Within PBEsol, Mo2V3Co (R-3m) is found to have an elastic stiffness constant C33 of 408.8 GPa, an elastic stiffness constant C44 of 62.16 GPa, a highest Γ-point phonon frequency of the simulation cell of 410.6 cm-1, a VRH Poisson's ratio of 0.354, a longitudinal wave velocity of the polycrystalline aggregate of 6.396 km/s and a shear sound speed (polycrystalline) of 3.037 km/s.

intermetallic KMg3ZnBi3 (R3m, No. 160) was studied in HSE06 (remark: doubtful: it includes the strain energy of another functional's geometry), where its formation energy equals -0.33 eV per atom.

Bi substituting for As in CuGa3As2Se2 (P-4m2) (1 in 8) was studied in HSE06, where its substitution energy equals 1.39 eV.

Within r2SCAN, a (110) film of TiV2Mo (about 9 Å thick, with Ta for the outermost Ti) is found to have a vacuum work function of 4.80 eV.

A La dopant on a Ba site (La_{Ba}) (12-fold site) in intermetallic Ba8Sr6Ir (R-3, No. 148) (substitution level 1/16) was studied in PBEsol, where its electronic DOS in a window of about ±0.4 eV centered on the Fermi energy equals 1.433 states/eV per atom.

Within HSE06, the (010) surface of V11Cr (Cmmm) (6.3 Å film) (remark: doubtful: it includes the strain energy of another functional's geometry) is found to have an E_surf of 2.73 J/m².

Within PET-OMat-S (machine-learned potential), Hg3Mg6SeS5Te3 (P31m, No. 157) is found to have a bulk modulus K of 44 GPa.

intermetallic Ni5PdFe2 (I4/mmm, No. 139) was studied in HSE06, where its total magnetic moment per atom equals 1.47 μB/atom.

Within HSE06, an Y dopant on a Sr site (Y_{Sr}) (17-fold site) in intermetallic Sr3Mg3In8 (Immm, No. 71) (11.1% Y-doped) is found to have an electronic DOS in a window of about ±0.4 eV centered on the Fermi energy of 0.318 states/eV per atom.

Within r2SCAN, a Zn dopant on a Sn site (Zn_{Sn}) in intermetallic CaIrGaSn (Cmc21, No. 36) (substitution level 1/8) is found to have a lattice parameter along the a axis of 4.250 Å, a cell length b of 10.59 Å, a cell parameter along the c axis of 7.297 Å, an average distance from the dopant site to its 12 nearest neighbors of 3.034 Å and a per-atom volume change ΔV/V0 of -0.527 %.

Within HSE06, yttrium platinum germanide (YPt4Ge) (Pmma, No. 51) is found to have an electronic DOS in a window of about ±0.4 eV centered on the Fermi energy of 0.257 states/eV per atom.

Within PBEsol, a Pt dopant on a Be site (Pt_{Be}) in beryllium telluride (BeTe) (F-43m, No. 216) (substitution level 1/16) (remark: doubtful: the moment doesn't fit the electron count, so bands are partly filled on this k-mesh) is found to have a total spin magnetic moment of the cell of 0.889 Bohr magnetons and a maximum local spin moment of 0.276 Bohr magnetons.

Rb4K4Ag4As3P (Cm, No. 8) was studied in GAM, where its hole conductivity effective mass (directional harmonic mean) equals 2.431 m_0.

Within r2SCAN, SrCaPt2SiGe5 (Amm2) is found to have an avg. distance from Ca to its 18 NNs of 3.401 Å.

An As dopant on a Sb site (As_{Sb}) in Pd6SiSb2 (P31m, No. 157) (substitution level 1/12) was studied in PBEsol, where its electronic DOS in a window of about ±0.4 eV centered on the Fermi energy equals 0.329 states/eV per atom.

BaSe2 (C2/c) was studied in optB88-vdW, where its V/N equals 34.3 Å3/atom. Measurements on it find a volume of 33.10 Å³/atom (diffraction).